compound	symmetry	system	functional	remark	result	experimental value
zuktamrurite (FeP₂)	-	-	DD-r2SCANH	-	calculated energy band gap 1.1 eV	band gap = 0.37 eV
H1 Na1 S1	P2₁/m, monoclinic	(0 0 1) face	r2SCAN+rVV10	-	surface formation energy 0.2 J m-2	-
Ag3 Au1 Ga1	Pnma, orthorhombic	compare: mixture	PBEsol against the same mixture relaxed again	-	energy above the competing phase assemblage at the GGA-PBEsol level 24 meV per atom	-
Ag2 Pb1 Te3	Immm, orthorhombic	(0 0 1) face	the study of adsorption in HSE06 (starting from r2SCAN+rVV10's structures)	-	CO adsorption energy (HSE06) -0.04 eV	-
La3 O6 Ti1	Cmc2₁, orthorhombic	-	HSE06	-	calculated energy band gap 1.6 eV	-
Cu1 Fe2 Ge2	Pmma, orthorhombic	(0 1 1) face	r2SCAN	-	surface formation energy 1.5 J m-2	-
LiPrP	P63/mmc	(0001) surface	r2SCAN	on the Pr side of (0001), C next to Pr, H to Li and Pr	CH₄ dissociated-state energy with the fragments next to each other (r2SCAN meta-GGA) -1.29 eV	-
CsKGeS2	P-1	-	r2SCAN+rVV10	-	magnetic moment 0.0 μ_B/atom	-
Li1 N3 Si2	Cmc2₁, orthorhombic	-	r2SCAN	-	K0 169 GPa	-
RaSrAuSi3	Fmmm	-	r2SCAN	-	modulus of rigidity (G) 44 GPa; Young's modulus E 106 GPa	-
La2 Ni1 Sb1	Pnma, orthorhombic	-	r2SCAN+rVV10	-	largest atom-resolved magnetic moment 0.06 μB; magnetic polarization J 0.00 T; absolute spin polarisation at the Fermi level 0.00 %	-
orthorhombic LaFeO₃	-	-	r2SCANh	-	calculated min. direct gap 3.11 eV; calculated band gap including spin-orbit coupling 3.11 eV; mass per unit volume 6.67 g cm⁻³; signed distance to the hull of all other phases (positive above) -78 meV per atom	density = 6.705 g/cm³ (orthorhombic perovskite, Pbnm, powder, XRD Rietveld refinement)
Pt5 S4	P2₁/c, monoclinic	-	r2SCAN+rVV10	-	magnetic moment 0.0 μ_B/atom	-
MgZnTeSe	R3m	(11-20) surface	r2SCAN+rVV10	-	surface formation energy 0.5 J m-2	-
Au3 Bi2 Cs3	R3̄m, rhombohedral	-	r2SCAN+rVV10	-	mean atomic volume 37 Å³ per atom	-
Cu2CdSiO4	Pc	-	r2SCAN	-	formation energy per atom -1.5 eV per atom	-
O3 Pb1 Rb2	Cmc2₁, orthorhombic	-	r2SCAN+rVV10	-	mass per unit volume 5.91 g cm⁻³; signed distance to the hull of all other phases (positive above) -42 meV per atom; cohesive energy per atom 3.62 eV per atom	O3 Pb1 Rb2 (Pnma): density = 5.69 g/cm³ (directly measured, not X-ray density)
orthorhombic LaGaO₃	-	-	HSE06	-	calculated energy band gap 5.4 eV	band gap = 4.4 eV
antiperovskite Sc₃InN	Pm3̄m, cubic	(1 1 0) face	r2SCAN+rVV10	-	surface formation energy 2.0 J m-2	-
As1 Sc1 Te1	Pnma, orthorhombic	(1 0 1) face	r2SCAN+rVV10	-	χ (semilocal DFT) 3.99 eV; semi-local DFT ionization potential (IP) 4.32 eV	-
FeCo5	P-3m1	-	r2SCAN	-	mass per unit volume 8.73 g cm⁻³; signed distance to the hull of all other phases (positive above) 9 meV per atom; cohesive energy per atom 4.78 eV per atom; density of states at the Fermi level 0.76 per eV per atom	-
CrCoPt2	P4/mmm	(111) surface	PET-MAD, on structures that it relaxed and DFT didn't	on (111), C next to Cr, H to Cr and Pt	dissociative adsorption barrier of gas-phase CH₄ (MLIP, on MLIP-relaxed structures) 0.22 eV; activation energy for CH₄* dissociation (ML potential energies and geometries) 0.49 eV; transition-state energy for CH₄ dissociation (MLIP energies and geometries) 0.22 eV	-
Cu1 S3 Sc1 Sr1	Cmcm, orthorhombic	-	r2SCAN	-	r2SCAN electronic dielectric constant 6.82	-
Ti3SnN2	P63/mmc	(20-21) surface	r2SCAN	-	surface formation energy 1.4 J m-2	-
Er2 Pd1 Si3	P6/mmm, hexagonal	-	r2SCAN	-	mass per unit volume 7.70 g cm⁻³; signed distance to the hull of all other phases (positive above) -59 meV per atom; density of states at the Fermi level 0.33 per eV per atom	-
Sc2ZrN3	Immm	pair: Sc Zr	a learned potential, in random cells that it relaxed and DFT didn't	-	MLFF-predicted energy of ordering for MLFF-relaxed structures not relaxed in DFT 2 meV per atom	-
CdCN2	R-3m	-	the study of doping limits (r2SCAN+rVV10, against HSE06's band edges)	-	upper limit of the Fermi level under n-type doping, measured down from the CBM 0.96 eV; p-type dopability limit above the valence band edge 0.35 eV; larger of the doping-limit offsets EC − E_lim(n) and E_lim(p) − EV 0.96 eV	-
Ba1 Mg1 O6 Sr1 Te1	F4̄3m, cubic	-	HSE06, of the electrons alone, at long wavelengths	-	refractive index anisotropy (Δn) 0.000; refr. index 1.865	-
Ca2La2O5	Cmce	-	HSE06	-	mean atomic volume 15 Å³ per atom	-
Pb5Zr2Ti3O15	Pmm2	-	r2SCAN	-	mean atomic volume 14 Å³ per atom	-
Ac1 B6	Pm3̄m, cubic	(1 1 1) face	r2SCAN	-	work function 3.4 eV	-
Nb2 Te3	P2₁/m, monoclinic	-	r2SCAN+rVV10	-	weighted surface energy γ̄ (Wulff shape) 0.47 J m-2; percentage area of the main crystallographic form in the equilibrium habit 54 %; ECS flatness 2.37; elongation of the equilibrium crystal habit 1.05; sphericity Ψ of the equilibrium particle shape 0.76; ΔEf (5 nm particle) -0.427 eV per atom	-